Simulation summary

Calculations on BiNiIO6 (P-31c) with r2SCAN shifted to the HSE06 gap yield an ordinary refractive index at 589 nm of 2.28 and a refractive index for 589 nm light polarised parallel to the c-axis of 2.23.

Calculations on tetragonal Ga3La2Pd4Sb (P-4m2) with r2SCAN yield a ⟨V_Bader⟩(La) of 22.4 Å^3, a ⟨V_Bader⟩(Pd) of 21.8 Å^3, a ⟨V_Bader⟩(Ga) of 16.4 Å^3 and a ⟨V_Bader⟩(Sb) of 23.2 Å^3.

Calculations on tetragonal CaMg30NbO32 (P4/mmm) with r2SCAN yield an effective mass of electrons of 0.37 m_e.

With r2SCAN, we obtain for orthorhombic NiRh5Zn6 (Immm) a R(450 nm) of 52 %, a R(550 nm) of 54 %, a R(633 nm) of 51 % and a R(650 nm) of 51 %.

As measured, MnO6V2 (C2/m) has a Néel temperature of 20 K (for Mn, of the Mn moments, from magnetisation measurements, on a polycrystal). Calculations on trigonal MnO6V2 (P-31m) with r2SCAN+U (remark: Some of its fitted couplings may be false, so none of these values can be relied on) yield an AFM–PM transition temperature T_N of 74 K, a T_ord (mean field) of 97 K, a T_CW of 56 K, a magnon bandwidth of 14 meV, a maximum spin-wave velocity of 2.6 km/s and a lowest spin-wave speed c_min of 1.8 km/s.

With r2SCAN+rVV10 shifted to the HSE06 gap, we obtain for tetragonal GeHg2Se4 (I-4) an ordinary refractive index at 589 nm of 3.43 and a refractive index for 589 nm light polarised parallel to the c-axis of 3.32.

Calculations on monoclinic I4LiPt (P2_1/c) with r2SCAN+rVV10 yield a formation energy from the elements of -0.5 eV per atom.

Calculations on orthorhombic CO3Sn (Pnma) with r2SCAN+rVV10 yield a principal EFG component V_zz at the Sn site of -19.9 ×10²¹ V/m², an EFG asymmetry (Sn) of 0.25, a principal EFG component V_zz at the C site of 2.78 ×10²¹ V/m² and an EFG asymmetry (C) of 0.21.

With r2SCAN, we obtain for UCuSb2 (P21/m) a Cu–Sb nearest-neighbor distance of 2.65 angstrom, a shortest Sb–Sb bond length of 3.05 angstrom and a U–Cu nearest-neighbor distance of 3.18 angstrom.

With r2SCAN+rVV10, we obtain for C26H37ClO6SSi (P1) a volume of 9 Å³ per atom.

Calculations on BiMgO3 (R-3) with r2SCAN yield a ⟨V_Bader⟩(Bi) of 15.5 Å^3, a ⟨V_Bader⟩(Mg) of 5.0 Å^3 and a ⟨V_Bader⟩(O) of 15.6 Å^3.

With r2SCAN, we obtain for orthorhombic GaLa3O6 (Cmc2_1) an effective mass of electrons of 0.72 m_e.

Calculations on orthorhombic CoO3Y with r2SCAN+U yield a pressure derivative of the band gap of 5.9 meV/GPa, a theoretical volume deformation potential of the band gap a_V of -1.29 eV, a theoretical dE_g^dir/d ln V of -0.80 eV and a bulk modulus of 219 GPa.

With r2SCAN+rVV10, we obtain for Ca4BiAs2 (I-42d) a plasma frequency of 1.95 eV, a Fermi-surface rms average of v_F of 2.31 ×10⁵ m/s, a resistivity–mean free path product (ρλ) of 34.3 ×10⁻¹⁶ Ω m², a minimum unscreened plasma frequency of 1.90 eV, a maximum plasma frequency of 1.98 eV and an electrical resistivity times electron mean free path (ρ·λ) for transport along the best axis of 33.4 ×10⁻¹⁶ Ω m².

With r2SCAN, we obtain for trirutile-type F6LiV2 an average on-site plus induced spin moment μ_s per V of 2.5 Bohr magnetons.

Calculations on orthorhombic NiSi2Zr (Cmcm) with r2SCAN yield an average imaginary part of the interband relative permittivity (800–2500 nm) of 40.

Calculations on Rb2Np2O7 (Imma) with r2SCAN yield a theoretical E_g^dir of 1.49 eV and a theoretical electronic band gap E_g with SOC included of 1.15 eV.

With GW (G0W0 from r2SCAN), we obtain for KHoS2 (R-3m) (remark: 4f levels left out) a theoretical band gap of 4.1 eV.

With r2SCAN, we obtain for rhombohedral MgPd4YZn2 (R-3m) (remark: elastically unstable) a mass density of 8.49 g/cm3.

Calculations on monoclinic ordered Y2Ge0.5Si0.5Te (P2/m) with r2SCAN+rVV10 yield a modulus of elasticity in shear of 43.1 GPa, a Young's modulus of 106 GPa, a negative ratio of transverse to axial strain of 0.23, a mass density of 5.40 g/cm3, a bulk modulus of 65.9 GPa and a Ranganathan–Ostoja-Starzewski anisotropy index of 0.73.

Calculations on hexagonal ErGe6Mn6 (P6/mmm) with r2SCAN yield a net non-4f magnetic moment of 0.00 μB per formula unit.

Calculations on triclinic C24H24N10O2Pd (P-1) with r2SCAN+rVV10 yield an effective mass of electrons of 1.60 m_e.

Calculations on LiTlSnBr6 (P-31c) with r2SCAN+rVV10 yield a volume of 32 Å³ per atom.

With r2SCAN, we obtain for tetragonal ordered Ba0.8Sr0.2Zn (P4/mmm) an interband contribution to ε_2 at 3 eV of 3.2 and an interband contribution to ε_2 at 5 eV of 3.1.